Formula  Symmetry  System  observed  Functional  Volume per atom [Å³ per atom]
orthorhombic SnBi₂Se₄  Cccm  -  -  GFN1-xTB (tight binding)  25.5
monoclinic InBAlN₃  P2₁  -1.2% uniaxial strain along [010]  -  MACE-MPA-0 (machine-learned potential)  10.1
ZrNb2N3  Immm  -2.4% biaxial strain in the (100) plane  -  PBE  10.9
rhombohedral Pd₃Au₃Al₂  R3̄m  -  -  PBE  16.9
monoclinic Ag₅NiSn₂  Pm  +3.6% biaxial strain in the (100) plane  -  PBEsol  17.7
ScAlN2  Pmmn  -  -  MS2  9.9
tetragonal LiCuIn₂S₄  I4̄  -  -  r2SCAN  21.9
MoTiC2  P-6m2  -  -  PBEsol  11.7
cubic TaRu₂  Fd3̄m  -  -  PBE  15.6
rhombohedral Sn₂Si₃CGe₄  R3m  +3% biaxial strain in the (0001) plane  -  GFN1-xTB (tight binding)  22.6
tetragonal Pb₂BiTaO₆  P4/mmm  -  -  MACE-MPA-0 (machine-learned potential)  15.6
monoclinic Nb₄Co₇Cu  P2/m  +0.5% uniaxial strain along [001]  -  PBE  12.8
Tl6SiGeF14  Cmmm  +2.4% biaxial strain in the (100) plane  -  PBEsol  17.1
α-Sn  -  -  volume 34.19 Å³/atom (diffraction)  r2SCAN  35.4
triclinic Li₂H₆SeSO₁₀  P1  -  -  MACE-MPA-0 (machine-learned potential)  10.8
hexagonal Mg₅In  P6̄2m  +0.8% biaxial strain in the (0001) plane  -  PET-MAD-S 1.6 (machine-learned potential)  22.7